Computed values

PBEsol predicts that InGa3N4 (space group P-4m2) (+1.2% biaxial strain in the (001) plane) has a lattice constant a of 3.295 Å, a lattice constant c of 9.163 Å, a density of 6.345 g/cm³, a mean distance to the nearest neighbour of 1.986 Å, a shortest distance from N to its first shell of neighbours of 1.963 Å and a longest distance from N to its first shell of neighbours of 2.135 Å. PBE0@PBE predicts that a sheet of Ga4TeSeS2 has a computed band gap of 2.9 eV. MACE-MPA-0 (machine-learned potential) gives insoluble anhydrite (calcium sulfate) (uniaxial strain ∥ [100]: -0.8%) a volume of 13 Å³ per atom. Measurements on unstrained CaSO4 (Cmcm) find a volume of 12.73 Å³/atom (diffraction). r2SCAN predicts that LiCu2F5 (space group Cmcm, #63) (uniaxial strain ∥ [001]: +2.4%) has a largest spin moment on one atom of 0.785 μB. PBE+D3(BJ) predicts that ordered MoSe1.5Te0.5 (space group P3m1, #156) (uniaxial strain ∥ [11-20]: -1.2%) has an energy relative to the unstrained cell of 1.645 meV/atom and a uniaxial stress, positive in tension of -2.056 GPa. r2SCAN predicts that MgSc2GeO6 (space group P2_1/c, #14) (5 GPa) has a volume of 10 Å³ per atom. PBEsol gives titanium orthosilicate (TiSiO4) (space group Cmmm, #65) (-0.75% equibiaxial strain in (010)) a computed band gap of 1.0 eV. PBEsol gives ordered EuCd0.5Zn0.5 (space group P4/mmm, #123) (3 GPa) a volume of 24 Å³ per atom.